1. Pd2Te2SeS (space group P3m1, trigonal), P3m1 order with 38% unlike pairs: PBE+D3(BJ) mass per unit volume 7.811 g/cm³, mean distance to the closest neighbouring atom 2.584 Å, lattice constant a 3.858 Å, length of lattice vector c 19.10 Å
2. vacancy-ordered double perovskite cesium hexaiodoplatinate(IV), -2.4% biaxial strain in the (001) plane: GGA-PBEsol volume per atom 38.9 Å³ per atom; vs measured: unstrained Cs2PtI6 (Fm-3m): volume = 40.73 Å³/atom (diffraction)
3. ordered Cd0.5Zn0.5O (space group P3m1, trigonal), -1% uniaxial strain along [0001]: GGA-PBEsol volume per atom 13.8 Å³ per atom
4. SnAlBa (space group P-6m2, hexagonal), on the lattice of BaAlGe: PET-MAD-S 1.6 (machine-learned potential) bulk elastic modulus 72 GPa
5. V3Ti3C2N4 (space group C2/m, monoclinic): r²SCAN volume per atom 9.3 Å³ per atom
6. ScLuAl2O6 (space group P21/c): r²SCAN CBM effective mass 0.55 m0
7. V2CN (space group P4/mmm, tetragonal): GGA-PBEsol near-Fermi-level density of states (DOS, window half-width ≈ 0.2 eV) 0.662 states/eV per atom, Fermi velocity averaged over the Fermi surface 4.501 10⁵ m/s
8. Rb2PdAgF6 (space group I4/mmm), -3% uniaxial strain along [001], other dimensions held: GGA-PBEsol near-Fermi-level density of states (DOS, window half-width ≈ 0.2 eV) 0.369 states/eV per atom, strain energy 4.242 meV atom⁻¹, longitudinal stress in uniaxial tension (+) or compression (−) -3.227 GPa
9. Al2NP (space group P-6m2, hexagonal): rev-vdW-DF2 m_h* (harmonic average over directions) 1.312 m0
10. ordered Ge0.25Si0.75 (space group P3m1, trigonal), -1% biaxial strain in the (10-10) plane: PBEsol0 calculated energy band gap 1.51 eV
11. NiCo2Fe3 (space group P-3m1, trigonal): MACE-MPA-0 (machine-learned potential) formation energy from the elements -0.01 eV per atom
12. ZnCdSn2O4 (space group P4/mmm, tetragonal): MACE-MPA-0 (machine-learned potential) formation energy from the elements -0.97 eV per atom
13. HfSSe (space group P3m1, trigonal), -0.75% uniaxial strain along [1-100]: rev-vdW-DF2 volume per atom 23.0 Å³ per atom
14. cubic BaTiO3 (space group Pm-3m), started as Pmmm: GGA-PBEsol volume per atom 12.5 Å³ per atom; vs measured: volume = 12.86 Å³/atom (diffraction)
15. Ga3AlN2As2 (space group Cmm2), -0.5% biaxial strain in the (001) plane: GGA-PBEsol near-Fermi-level density of states (DOS, window half-width ≈ 0.2 eV) 0.143 states/eV per atom, strain energy 0.358 meV atom⁻¹, mean biaxial stress (tension positive) -0.626 GPa
16. ordered Ga0.5Al0.5As (space group C222, orthorhombic), -1.5% biaxial strain in the (010) plane: GGA-PBE d_max from As to its first coordination shell 2.486 Å, strain along the (010) plane normal 1.356 %
17. CuInO2 (copper indium oxide) (space group P4mm, tetragonal), at 8 GPa: GGA-PBE lattice constant a 3.930 Å, length of lattice vector c 2.997 Å, mass per unit volume 7.548 g/cm³, mean distance to the closest neighbouring atom 2.091 Å, shortest Cu–X distance (X in the first shell) 1.965 Å, d_max from Cu to its first coordination shell 1.965 Å
18. ordered Ta0.25Nb0.75O2 (space group C2/m, monoclinic), at 5 GPa: GGA-PBEsol lattice constant a 9.809 Å, unit cell dimension b 5.721 Å, length of lattice vector c 4.894 Å, mass per unit volume 7.106 g/cm³, mean distance to the closest neighbouring atom 1.995 Å, shortest O–X distance (X in the first shell) 1.987 Å
19. ordered Ga0.5Al0.5Bi (space group P3m1, trigonal), -4.5% uniaxial strain along [0001], other dimensions held: r²SCAN+D3(BJ) near-Fermi-level density of states (DOS, window half-width ≈ 0.2 eV) 0.030 states/eV per atom
20. fluorite-type CuAl2 (space group Fm-3m, cubic), -2% biaxial strain in the (001) plane: GGA-PBEsol lowest ω_opt(Γ) (< 0 if imaginary) 270.9 1/cm
21. Nb2ScLaO8 (space group I-4, tetragonal), +3% uniaxial strain along [001], other dimensions held: GGA-PBE (remark: doubtful) m_h* (harmonic average over directions) 1.755 m0
22. Sn2CSi (space group P3m1, trigonal), +2.4% uniaxial strain along [0001], other dimensions held: GGA-PBEsol near-Fermi-level density of states (DOS, window half-width ≈ 0.2 eV) 0.212 states/eV per atom, Fermi velocity averaged over the Fermi surface 4.247 10⁵ m/s, strain energy 6.604 meV atom⁻¹, longitudinal stress in uniaxial tension (+) or compression (−) 4.043 GPa
23. Li2TaSbO6 (space group R3): CHGNet 0.3.0+D3(BJ) (machine-learned potential) lowest ω_opt(Γ) (< 0 if imaginary) 95.01 1/cm
24. CuPt-ordered In0.5Ga0.5Sb (space group R3m, rhombohedral), +1.5% biaxial strain in the (0001) plane: r²SCAN strain energy 4.229 meV atom⁻¹, mean biaxial stress (tension positive) 1.392 GPa